Calculated properties

rev-vdW-DF2 predicts that berndtite (S2Sn) in P-3m1 (+0.8% uniaxial strain along [11-20]) has a calculated bandgap of 1.08 eV. Experiment gives S2Sn (P-3m1) a band gap of 2.2 eV (n-type).

SevenNet-0 (machine-learned potential) gives CrNi2Pt2 in C2/m (remark: not the ground state; without LO-TO splitting) a highest Γ-point phonon frequency of 239 cm-1.

PBEsol predicts that χ-Co3W (-3% biaxial strain in the (10-10) plane) has a net magnetic moment μ of 0.09 μB per atom.

optB86b-vdW predicts that AlPSSi in P3m1 has a V/N of 21.3 A^3/atom.

HSE06+BSE predicts that CaF4Sr in P4/mmm has a binding energy E_bind of the lowest momentum-direct exciton of 1.275 eV, a spectral position of the lowest-energy bright exciton of 7.890 eV and a refractive index at 589 nm including excitonic effects of 1.548.

r²SCAN predicts that As4BeCaSi2 in I-4 has a direction-averaged hole mass mh (harmonic mean) of 0.874 m_0.

PET-OMat-S (machine-learned potential) gives AsIn6NP4 in P3m1 an elastic constant C44 of 25.72 GPa, a Hill-averaged Poisson ratio of 0.290, an empirical-model Hv of 4.398 GPa, an isotropic aggregate VP of 4.461 km/s, a speed of sound (shear waves, polycrystal) of 2.424 km/s and an elastic Debye temperature θD of 274.7 K.

PET-MAD-S 1.6 (machine-learned potential) gives MgPb4SSe4 in Immm a K0 of 50 GPa.

rMS-RPBEl predicts that hcp Hf in P63/mmc has a V/N of 22.0 A^3/atom. Experiment gives Hf (P63/mmc) a volume of 22.35 Å³/atom (diffraction).

PBEsol gives Li2O3Pt in C2/m an electron band mass of 1.22 m_0.

LDA predicts that Ag3Pt5 in R-3m (on the lattice of Pt5Pd3) has a density of states N(E) averaged over approximately EF ± 0.2 eV of 0.718 states/eV per atom.

HSE06 gives AlInN6Sc4 in Amm2 a formation energy of -1.48 eV atom⁻¹.

HSE06 gives Au2MgSr in P4/mmm a V/N of 23.0 A^3/atom.

r²SCAN gives AlAs3Ga4N2 in R3m (+1% biaxial strain in the (0001) plane, other dimensions held) a mean nearest-neighbour distance of 2.156 Å, a shortest Al nearest-neighbour distance of 1.874 Å and a maximum first-shell Al–neighbour separation r_max of 1.874 Å.

r²SCAN predicts that Na3LiCl2I2 in C2 has a total (electronic + ionic) dielectric constant of 4.3.

PET-MAD-S 1.6 (machine-learned potential) gives rock-salt SeSr in Fm-3m (-1.2% biaxial strain in the (001) plane) an energy relative to the unstrained structure of 3.288 meV per atom and a mean biaxial stress (tension positive) of -1.471 GPa.

PBEsol gives LaPtRh in Imma an isotropic aggregate VP of 4.310 km/s, a speed of sound (shear waves, polycrystal) of 2.145 km/s and an elastic Debye temperature θD of 269.9 K.

r2SCAN+rVV10 gives Ge2S10Sn3 in P-3m1 (-1.6% biaxial strain in the (0001) plane) a cell parameter a of 3.508 Å, a c of 30.02 Å, a ρ_calc of 4.267 g/cm3, a mean nearest-neighbour distance of 2.493 Å, a shortest S nearest-neighbour distance of 2.438 Å and a maximum first-shell S–neighbour separation r_max of 2.530 Å.

PBEsol predicts that Cu2Ga2SeTe3 in C2 has a calculated bandgap of 0.27 eV.

B3LYP+SOC gives F6LuRh in R-3 a calculated lowest direct bandgap of 4.502 eV.

MACE-MPA-0+D3(BJ) (machine-learned potential) predicts that GaO3Si in P-31m has a V/N of 11.6 A^3/atom.

r2SCAN+rVV10 gives Se4Ta3V3 in Amm2 a V/N of 17.9 A^3/atom.

PBEsol+D3 predicts that BIn3N3P in P3m1 has a V/N of 14.7 A^3/atom.

r²SCAN predicts that BaRh2Sb in R-3m has a cell parameter a of 4.521 Å, a c of 16.77 Å, a ρ_calc of 7.805 g/cm3 and a mean nearest-neighbour distance of 2.797 Å.